First-principles data

DFT-HSE06 predicts that Ba$_3$Fe$_2$HfO$_8$ (barium iron hafnium oxide) (P-3m1) has a calculated E$_{gap}$ of 4.17 eV. DFT-r2SCAN predicts that La3Cu2Sn4 (C2/m) has a Sn 5s electron count per atom (filled states) of 1.4, an occupied Sn 5s band centre relative to E$_F$ of -7.53 eV, a Sn 5p electron count per atom (filled states) of 2.9 and an occupied Sn 5p band centre relative to E$_F$ of -2.38 eV. DFT-r2SCAN predicts that WRu$_4$Al$_3$ intermetallic (I4/mmm) has an unscreened Drude plasma frequency ħω_p of 4.04 eV, a smallest principal Drude plasma energy ħω_p of 3.45 eV, a fraction of incident sunlight absorbed by an opaque specimen of 50 %, a light transmittance τ$_v$ of a 10 nm layer of 19 %, a width of the hyperbolic region of 0.00 eV and a mean imaginary dielectric constant ε₂ due to interband transitions at wavelengths of 800 to 2500 nm of 10. r²SCAN shifted to the HSE06 gap gives PrBiCu$_2$O$_2$S$_2$ (P4mm) an ordinary-ray index of refraction at a wavelength of 589 nm of 2.98 and a refractive index n in the crystallographic c direction at λ = 589 nm of 3.11. DFT-r2SCAN predicts that LaMgZnIn$_2$ intermetallic (I-4m2) has a formation enthalpy of -0.44 eV per atom. r²SCAN+rVV10 predicts that C14H11NO2S (P-1) has an E$_{hull}$ of 263 meV atom⁻¹, a cohesive energy of 5.14 eV per atom and a density of 1.51 g cm⁻³. DFT-r2SCAN gives NbCrB$_2$ (niobium chromium boride) (Amm2) a V$_{zz}$ at the Nb nucleus of 1.02 ×10²¹ V/m², a niobium electric field gradient (EFG) asymmetry parameter of 0.19, a magnitude of e²qQ/h at the Nb site of 7.91 MHz, a Nb NQR frequency ν$_{NQR}$ (highest line) of 1.31 MHz, a V$_{zz}$ at the Cr nucleus of -1.90 ×10²¹ V/m² and a chromium electric field gradient (EFG) asymmetry parameter of 0.41. DFT-r2SCAN gives recoil-free γ-ray resonance absorption by iridium-193 in Sc$_2$OsIr intermetallic (Fm-3m) an isomer shift (IS) at the Ir site relative to Ir metal of 1.18 mm/s and a QS(Ir) of 0.00 mm/s. DFT-r2SCAN gives TiTa$_2$Nb intermetallic (F-43m) a Ti 3d electron count per atom (filled states) of 2.8, an occupied Ti 3d band centre relative to E$_F$ of -1.29 eV, a Ta 5d electron count per atom (filled states) of 4.1, an occupied Ta 5d band centre relative to E$_F$ of -1.65 eV, a Nb 4d electron count per atom (filled states) of 4.4 and an occupied Nb 4d band centre relative to E$_F$ of -1.69 eV. DFT-r2SCAN predicts that CaMgPtGa intermetallic (Cmc2$_1$) has a plasma frequency of 4.39 eV, a root mean square (RMS) electron velocity on the Fermi surface of 6.27 ×10⁵ m/s, an interconnect figure of merit ρλ of 17.1 ×10⁻¹⁶ Ω m², a smallest intraband plasma frequency of 2.31 eV, a maximum Drude plasma frequency of 5.16 eV and a best-axis ρλ of 11.6 ×10⁻¹⁶ Ω m². DFT-r2SCAN predicts that Ni$_8$Ga intermetallic (I4/mmm) has a d ln M/d ln V of 1.34 and a bulk modulus (K) of 210 GPa. DFT-r2SCAN gives K2SrP2O6 (C2/m) a m* of holes at 4° from the c-axis of 0.84 m0, a m$_h$* (∥ b) of 2.2 m0 and a hole mass 4° off the bc-plane normal of 4.7 m0. r²SCAN+rVV10 gives Sr$_3$GeH$_2$ (Cmcm) a hole mass along the a-axis of 0.53 m0, a m$_h$* (∥ b) of 2.1 m0 and a c-axis hole mass m$_h$,c of 3.7 m0. DFT-r2SCAN gives Hf$_4$O (hafnium oxide) (Fdd2) a V$_{zz}$ at the O nucleus of -0.36 ×10²¹ V/m², an oxygen electric field gradient (EFG) asymmetry parameter of 0.39, a magnitude of e²qQ/h at the O site of 0.225 MHz and an O NQR frequency ν$_{NQR}$ (highest line) of 0.066 MHz. DFT-r2SCAN predicts that cesium thallium cadmium fluoride (CsTlCdF6) (Imma, No. 74) has an average atomic basin volume of cesium from Bader analysis of 42.0 Å^3, an average atomic basin volume of thallium from Bader analysis of 15.2 Å^3, an average atomic basin volume of cadmium from Bader analysis of 14.5 Å^3 and an average atomic basin volume of fluorine from Bader analysis of 17.3 Å^3. DFT-r2SCAN gives SrAgZnGa$_2$ intermetallic (I-4m2) a reflectance (λ = 450 nm) of 52 %, a reflectance (λ = 550 nm) of 55 %, a reflectance (λ = 633 nm) of 58 % and a reflectance (λ = 650 nm) of 56 %. DFT-r2SCAN gives VIr2Al8 (Immm) a DOS at the Fermi level of 0.14 per eV per atom. DFT-r2SCAN predicts that Cd$_2$Ge$_3$O$_8$ (C2/m) has an E$_{hull}$ of 0.0 meV atom⁻¹, a cohesive energy of 4.50 eV per atom and a density of 6.41 g cm⁻³. DFT-r2SCAN predicts that Lu3Au3Sb4 (I-43d) has a formation enthalpy of -0.79 eV per atom. Measurements on Co2GeO4 (Fd-3m) find an ordered moment of 3 μB (spinel, slightly tetragonal below the Neel temperature, for Co). DFT-HSE06 predicts that spinel Co$_2$GeO$_4$ has a size of the largest magnetic moment inside any cobalt atomic sphere of 2.63 Bohr magnetons and a size of the largest magnetic moment inside any oxygen atomic sphere of 0.10 Bohr magnetons. r²SCAN+rVV10 gives CaLa$_2$Y$_3$Te$_6$ (calcium lanthanum yttrium telluride) (C2/m) a V$_{zz}$ at the Ca nucleus of -0.14 ×10²¹ V/m², a calcium electric field gradient (EFG) asymmetry parameter of 0.00, a magnitude of e²qQ/h at the Ca site of 0.135 MHz, a Ca NQR frequency ν$_{NQR}$ (highest line) of 0.029 MHz, a V$_{zz}$ at the La nucleus of 0.58 ×10²¹ V/m² and a lanthanum electric field gradient (EFG) asymmetry parameter of 0.02. r²SCAN+rVV10 gives C$_{10}$H$_{12}$BrNO$_4$ (P-1) a hole effective mass at 16° from [101] of 10 m0, a hole effective mass at 18° from the b axis of 17 m0 and a hole effective mass at 17° from [1−1−1] of 21 m0. DFT-r2SCAN gives CaFe$_2$Al$_{10}$ intermetallic (Cmcm) a ⟨q$_{Bader}$⟩(Ca) of 1.29 e, a ⟨q$_{Bader}$⟩(Fe) of -3.20 e and a ⟨q$_{Bader}$⟩(Al) of 0.51 e. DFT-r2SCAN gives VNi$_4$Zn$_3$ intermetallic (P4/mmm) (remark: metallic, and in good metals electrons carry most of the heat) a K/μ of 2.38, a longitudinal sound velocity v$_L$ of 5.74 km/s, a v$_t$ of 2.98 km/s, a Debye-averaged speed of sound of 3.34 km/s, a T$_D$ of 439 K and a minimum lattice thermal conductivity of 1.3 W/mK.